Simulation summary

r2SCAN+rVV10 gives 2H-WS2 in P63/mmc, #194 an electron band mass of 0.54 m0. MS2 gives ReMoO6 in P4/mmm, #123 (at p = 2.5 GPa) a near-Fermi-level density of states (DOS, window half-width ≈ 0.2 eV) of 0.157 states/eV per atom. Measurements on unstrained Ta2O5 (phase not stated) find a density of 8.02 g/cm³. PBEsol gives Ta2O5 in Pmmn, #59 (+1.2% (001) biaxial strain) a cell parameter a of 3.891 Å, a lattice parameter b of 13.17 Å, a unit cell dimension c of 3.860 Å, a density of 7.417 g/cm³, a mean nearest-neighbour (NN) spacing of 1.951 Å and a shortest Ta–neighbor distance in the first coordination shell of 1.924 Å. In experiments on Ca5Ga2As6 (Pbam), a = 11.357, b = 13.224, c = 4.138 Å (diffraction, on the paper's own axes). In experiments on Ca5Ga2As6 (orthorhombic, Pbam) at ambient pressure, the density is 4.11 g/cm³ (directly measured). r²SCAN predicts that Ca5Ga2As6 in Pbam, #55 (at p = 0.5 GPa) has a cell parameter a of 11.36 Å, a lattice parameter b of 13.13 Å, a unit cell dimension c of 4.142 Å, a density of 4.244 g/cm³, a mean nearest-neighbour (NN) spacing of 2.681 Å and a shortest Ga–neighbor distance in the first coordination shell of 2.468 Å. rSCAN predicts that GeSi3O8 in P-4m2, #115 has an electron band mass of 0.58 m0. PBEsol predicts that Ga2AlN3 in Immm (-3% uniaxial strain along [100], other dimensions held) has a static relative permittivity of 31.5. PET-OMAD-S (machine-learned potential) gives Ti3Nb in Imm2 (-2% biaxial strain in the (100) plane) a volume per atom of 16.6 Å³/atom. LDA predicts that Hf2TiC3 in P-3m1, #164 has a near-Fermi-level density of states (DOS, window half-width ≈ 0.2 eV) of 0.145 states/eV per atom.